Calculated properties

| crystal | space group | case | theory | remark | incompressibility [GPa] | measured |
|---|---|---|---|---|---|---|
| In2GaN3 | I-4m2 | - | PET-MAD-S 1.6 (machine-learned potential) | - | 152 | - |
| tetragonal Al<sub>4</sub>CoNiRh<sub>2</sub> | P4/mmm | - | PET-OMat-S (machine-learned potential) | - | 175 | - |
| trigonal Al<sub>3</sub>CuNiRu | P3m1 | - | MACE-MPA-0 (machine-learned potential) | - | 164 | - |
| cubic AsB | F-43m | - | MACE-MPA-0 (machine-learned potential) | - | 173 | bulk modulus 148 GPa (zinc blende) |
| rhombohedral PbSe<sub>2</sub>Sn | R-3m | keeping the PbSnS<sub>2</sub> lattice | PBEsol | - | 84 | - |
| rhombohedral HfO<sub>2</sub>Sr | R3m | - | MACE-MPA-0 (machine-learned potential) | - | 71 | - |
| orthorhombic Co<sub>5</sub>Fe<sub>6</sub>Ni | Cmmm | - | EAM (force field) | - | 177 | - |
| monoclinic Cd<sub>5</sub>Te<sub>8</sub>Zn<sub>3</sub> | Cm | - | PET-OMAD-S (machine-learned potential) | - | 43 | - |
| rutile O<sub>2</sub>Sn | - | - | LDA | - | 207 | bulk modulus 212.3 GPa (adiabatic) |
| cubic Eu<sub>3</sub>O<sub>4</sub>Sr | Pm-3m | keeping the BaEu<sub>3</sub>O<sub>4</sub> lattice | MACE-MPA-0 (machine-learned potential) | - | 58 | - |
| Fe4PtNi5 | P2/m | - | SevenNet-0 (machine-learned potential) | - | 185 | - |
| Cd4SSe2Te | Cm | - | PET-MAD-S 1.6 (machine-learned potential) | - | 47 | - |
| tetragonal BaNb<sub>2</sub>O<sub>6</sub>Sr | P4/mmm | - | MACE-MPA-0 (machine-learned potential) | - | 163 | - |
| orthorhombic As<sub>2</sub>Ga<sub>3</sub>Sb | Imm2 | keeping the In<sub>3</sub>As<sub>2</sub>Sb lattice | PET-OMAD-S (machine-learned potential) | - | 18 | - |
| TiCrC2 | R-3m | - | MACE-MPA-0 (machine-learned potential) | - | 276 | - |
| tetragonal Ru2PtCuAl2 | P4mm | - | SevenNet-0 (machine-learned potential) | not the ground state | 229 | - |
| Cu2InGaO4 | P-3m1 | - | r²SCAN | - | 152 | - |
| rhombohedral AsIn<sub>8</sub>P<sub>7</sub> | R3 | - | GFN1-xTB (tight binding) | - | 67 | - |
| tetragonal C<sub>2</sub>La | - | - | PBE | - | 92 | bulk modulus 76.3 GPa (tetragonal CaC2-type, 300 K, synchrotron powder XRD in diamond anvil cell) |
| monoclinic As<sub>2</sub>Pd | C2/c | - | PET-OMat-S (machine-learned potential) | - | 75 | - |
| trigonal NTaV | P3m1 | - | PET-OMAD-S (machine-learned potential) | - | 247 | - |
| monoclinic AlGa<sub>5</sub>N<sub>6</sub> | Cm | - | SevenNet-l3i5 (machine-learned potential) | - | 176 | - |
| cubic Se | Pm-3m | - | LDA | - | 88 | Se (hexagonal, P3121): bulk modulus 9.1 GPa (298 K) |
| cubic Sn | Fd-3m | under an applied pressure of 8 GPa | PBEsol | - | 79 | Sn (Fd-3m) at ambient pressure: bulk modulus 42.5 GPa (semiconducting form) |